mBJ predicts that orthorhombic tridymite (SiO2) (C2221, no. 20) (-1.2% (001) biaxial strain) has a calculated Eg (direct) of 8.764 eV. In experiments on unstrained SiO2 (P42/mnm), the optical gap is 8.75 eV (single crystal, 290 K, optical absorption threshold).
rVV10 gives NbMoS4 (Cm) a lowest zone-centre optic mode frequency (negative when imaginary) of 139.4 cm^-1.
DFT (LDA) gives ordered AlTe0.5Se0.5 (R3m, no. 160) an E_f of -0.51 eV/atom.
DFT (PBE) predicts that LaKTe2 (R-3m, no. 166) (+3% strain along the [1-100] axis, no transverse cell relaxation) has a calculated Eg (direct) of 2.190 eV.
DFT (PBE) predicts that rock-salt PbS (+3.6% strain along the [111] axis, no transverse cell relaxation) has an elastic strain energy of 8.311 meV per atom and a uniaxial stress σ (positive in tension) of 2.761 GPa.
DFT (LDA) predicts that Sc2Ge2Te5 (P-3m1, no. 164) (-3.6% strain along the [0001] axis, no transverse cell relaxation) has a calculated energy band gap of 0.54 eV.
DFT (PBEsol) gives a two-dimensional (2D) nanosheet of ScInSTe2 (under an in-plane biaxial strain of -2%) a mean nearest-neighbour (NN) spacing of 2.719 Å, a height difference Δz between the highest and lowest atoms of 6.634 Å, a minimum distance from Te to its nearest neighbors of 2.792 Å and a d_max from Te to its first coordination shell of 3.060 Å.
PBE+D3(BJ) gives PtZrS4 (P2/m, no. 10) (remark: without LO-TO splitting) a highest Γ-point phonon frequency of 342 cm^-1.
DFT (PBEsol) predicts that ordered Ga0.75Al0.25N (P3m1, no. 156) (-0.5% (10-10) biaxial strain) has a c of 10.23 Å, a mass density of 5.477 g/cc, a mean nearest-neighbour (NN) spacing of 1.920 Å, a minimum distance from Al to its nearest neighbors of 1.890 Å, a d_max from Al to its first coordination shell of 1.914 Å and a strain component in the direction normal to (10-10) of 0.324 %.
DFT (PBEsol) predicts that Ba2OS (R-3m, no. 166) (+1% (0001) biaxial strain) has a V/N of 25.9 Å³ per atom.
r²SCAN+rVV10 predicts that Sn2Au3Ni3 (R-3m, no. 166) (+3% biaxial (10-10) strain at constant perpendicular cell length) has a D(E) averaged from about 0.2 eV below to about 0.2 eV above EF of 0.477 states/eV per atom.
DFT (PBEsol) predicts that K4PtNiH4 (P4/mmm) (-3% uniaxial strain along [110]) has a unit cell dimension a of 3.974 Å, a c of 12.05 Å, a mass density of 3.618 g/cc, a mean nearest-neighbour (NN) spacing of 2.068 Å, a minimum distance from Ni to its nearest neighbors of 1.565 Å and a d_max from Ni to its first coordination shell of 1.565 Å.
PBE+U gives NiSnF4 (C2/c, no. 15) a net magnetization of 0.00 Bohr magnetons per atom.
rev-vdW-DF2 predicts that TiMoS2Te2 (P3m1) has a D(E) averaged from about 0.2 eV below to about 0.2 eV above EF of 0.487 states/eV per atom.
Stillinger-Weber (force field) gives Zn3SSeTe (P3m1, no. 156) (-1.5% biaxial (0001) strain at constant perpendicular cell length) an elastic strain energy of 8.616 meV per atom and an average in-plane stress (tensile positive) of -3.999 GPa.
PBE+U predicts that ferroåkermanite (FeCa2Si2O7) has a V/N of 13.5 Å³ per atom.
DFT (PBE) predicts that Hg2SSe (R-3m) (remark: doubtful) has an E_f of 0.01 eV/atom.
DFT (LDA) predicts that TaBiBa2O6 (P4/mmm, no. 123) has an E_f of -2.74 eV/atom.
PET-MAD-S 1.6 (machine-learned potential) gives hexagonal-diamond Ge (P63/mmc, no. 194) a bulk modulus B of 60 GPa. Experimentally, Ge (Fd-3m) has a bulk modulus of 77.8 GPa (single crystal, 298 K, from single-crystal stiffnesses).
DFT (PBE) gives MgSrH4 (Cmc21, no. 36) (at p = 6 GPa) a unit cell dimension a of 3.892 Å, a b-axis length of 12.81 Å, a c of 5.291 Å, a mass density of 2.919 g/cc, a mean nearest-neighbour (NN) spacing of 1.946 Å and a minimum distance from Sr to its nearest neighbors of 2.339 Å. As measured, MgSrH4 (Cmc21) has a = 3.966, b = 13.685, c = 5.575 Å (295 K, neutron powder diffraction, on the paper's own axes).
DFT (PBE) predicts that ZnCd2Se3 (I-4m2, no. 119) (+3% (001) biaxial strain) has a V/N of 28.2 Å³ per atom.
DFT (PBEsol) predicts that wurtzite InN (P63mc) (at 3 GPa) has a calculated energy band gap of 0.00 eV. When InN (P63mc) at ambient pressure is measured, the band gap is 0.7 eV (photoluminescence).
DFT (PBEsol) gives Co4FeCrGe2 (R-3m, no. 166) (+2% (0001) biaxial strain) (remark: doubtful: the average over energy may be far from the value at the Fermi level itself, and can even change the other way) a D(E) averaged from about 0.2 eV below to about 0.2 eV above EF of 0.481 states/eV per atom and a spin polarisation near the Fermi level of 39.23 %.
DFT (PBE) gives Al2Ru4NbTi (R-3m, no. 166) (+1% biaxial (0001) strain at constant perpendicular cell length) a D(E) averaged from about 0.2 eV below to about 0.2 eV above EF of 0.575 states/eV per atom, an elastic strain energy of 4.480 meV per atom and an average in-plane stress (tensile positive) of 4.781 GPa.
DFT (PBEsol) predicts that Nb5TaP6 (Pmm2, no. 25) has a V/N of 15.6 Å³ per atom.
DFT (r2SCAN) predicts that Co2Si (P-62m) (at 5 GPa) has a D(E) averaged from about 0.2 eV below to about 0.2 eV above EF of 0.200 states/eV per atom, a spin polarisation near the Fermi level of 3.89 % and a largest local spin magnetic moment μ_spin of 1.384 μ_B.
MACE-MPA-0 (machine-learned potential) gives H2InTiO4 (Pm, no. 6) a lowest zone-centre optic mode frequency (negative when imaginary) of 134.2 cm^-1.
WC predicts that WMoB4 (P-6m2) has a D(E) averaged from about 0.4 eV below to about 0.4 eV above EF of 0.274 states/eV per atom.
PBE0@PBE gives LaBrCl2 (Pm) (+3% uniaxial strain along [100]) a calculated Eg (direct) of 6.841 eV.
SevenNet-0 (machine-learned potential) predicts that cubic perovskite TlCsCl3 (Fm-3m, no. 225) (+1.5% uniaxial strain parallel to [111]) has a V/N of 36.3 Å³ per atom.
PBE+U predicts that Mg6Eu2YNi9 (P6/mmm) has a unit cell dimension a of 9.221 Å and a c of 4.177 Å.
rev-vdW-DF2 predicts that WVS2Se2 (P3m1) (+1.2% biaxial strain in the (0001) plane) has a unit cell dimension a of 3.276 Å, a c of 12.40 Å, a mass density of 6.581 g/cc, a mean nearest-neighbour (NN) spacing of 2.438 Å, a minimum distance from W to its nearest neighbors of 2.429 Å and a d_max from W to its first coordination shell of 2.549 Å.